Calculated properties

Q: What does WC give for 2H-SiC (wurtzite starting geometry) (remark: doubtful: it includes the strain energy of another functional's geometry)?
A: The relative energy vs. the P3m1 polymorph is 3.13 meV per atom.

Q: What does PBE+SOC give for B2 MgAg [Pm-3m] (+3% uniaxial strain along [110], other dimensions held)?
A: The frequency of the lowest Γ-point optical mode (negative values denote imaginary frequencies) is 181.8 cm^-1.

Task: estimate the WC result for InAuO [P4/mmm] (remark: doubtful: it relaxed to a cell whose proportions differ from the given one's by over 8%).
Answer: density of electronic states g(E) within roughly 0.2 eV on either side of the Fermi level 0.362 states/eV per atom and average band velocity magnitude at E_F 6.074 10⁵ m/s

Q: What does DFT (PBEsol) give for LiAu3 [Pm-3m]?
A: The density is 15.71 g/cc, the mean nearest-neighbor separation is 2.817 Å, the a is 3.983 Å and the average nearest-neighbor distance at the 12-coordinate Li site is 2.817 Å.
Measurements on it find a = 3.973 Å (diffraction).

Task: estimate the MACE-MPA-0 (machine-learned potential) result for LaTaO4 [P2/c].
Answer: mean atomic volume 14 Å3/atom
Experiment gives LaTaO4 (Cmc21) a volume of 13.61 Å³/atom (diffraction).

Q: What does DFT (PBE) give for Pb2MgSeTe2 [P-3m1]?
A: The theoretical smallest valence-to-conduction band gap at the same k-point is 0.770 eV.

Q: What does DFT (PBEsol) give for Fe3CoPtNi [P3m1]?
A: The density of electronic states g(E) within roughly 0.2 eV on either side of the Fermi level is 0.936 states/eV per atom, the spin polarization near the Fermi level is -21.61 % and the largest local spin magnetic moment μ_spin is 2.579 μ_B.

Q: What does mBJ give for BaPbZr2O6 [Cm] (-2.25% biaxial strain in (100), no Poisson relaxation)?
A: The directionally averaged hole effective mass (harmonic mean) is 1.619 m₀.

Task: estimate the r2SCAN meta-GGA result for PbSiCSn [P3m1] (with the lattice vectors of GeSiCSn).
Answer: density of electronic states g(E) within roughly 0.4 eV on either side of the Fermi level 0.310 states/eV per atom

Task: estimate the r2SCAN meta-GGA result for Zr2CO [P63/mmc].
Answer: density of electronic states g(E) within roughly 0.2 eV on either side of the Fermi level 0.248 states/eV per atom

Q: What does DFT (PBE) give for SiGe [Pmm2] (+1.5% biaxial strain in the (001) plane)?
A: The theoretical E_gap is 0.4 eV.
In the lab, Si0.5Ge0.5 (alloy, amorphous) shows an optical gap of 1.43 eV (film, hydrogenated a-Si,Ge:H, about 50 at.% Ge, magnetron sputtered, Tauc plot).

Task: estimate the DFT (PBE) result for ScGaAl2N4 [Cm].
Answer: theoretical E_gap 2.9 eV